| Crystal | Space group | Case | Theory | Volume [Å³/atom] | lab value |
|---|---|---|---|---|---|
| Cd₂Hg₂STe₃ | P3m1, #156 | (0001) biaxial strain, ε = +0.5% | r2SCAN+D4+SOC | 32.5 | - |
| HfN₅Ti₂V₂ | R3m, #160 | - | r2SCAN | 9.6 | - |
| Co₄FeNi₁₂Pt | P-1, #2 | +1% uniaxial deformation along [100] | MACE-MPA-0 (machine-learned potential) | 11.4 | - |
| Ca₂CuLaSe₄ | Cmmm, #65 | - | r2SCAN | 25.4 | - |
| Ga5PAs3Sb | Imm2 | - | GFN1-xTB (tight binding) | 24.6 | - |
| Au₂Ge₂Sm | I4/mmm, #139 | - | PET-OMat-S (machine-learned potential) | 20.6 | - |
| BaO₅SrY₂ | P-1, #2 | (001) biaxial strain, ε = +0.75% | PBEsol | 16.5 | - |
| CoPd₆ | C2/m, #12 | - | EAM (force field) | 14.3 | - |
| fcc Kr | Fm-3m, #225 | - | r2SCAN+D3(BJ) | 46.3 | - |
| AgInTe₃Zn | Cm, #8 | - | MACE-MPA-0 (machine-learned potential) | 33.2 | - |
| Au₃MoPd₄ | I4/mmm, #139 | - | PBEsol | 15.5 | - |
| C₃N₈Si₃ | P-6, #174 | - | HSE06 | 8.1 | - |
| Pt₅W | P4/mmm, #123 | under 10 GPa pressure | EAM (force field) | 14.9 | - |
| Cu₃IrMg₄ | P4/mmm, #123 | - | HSE06 | 15.4 | - |
| MnB | Cmcm | - | PBEsol | 8.1 | MnB (Pnma): volume 8.59 Å³/atom (300 K, diffraction) |
| Ag₄Mg₅Tl | P4/mmm, #123 | (001) biaxial strain, ε = +3% | r2SCAN | 19.5 | - |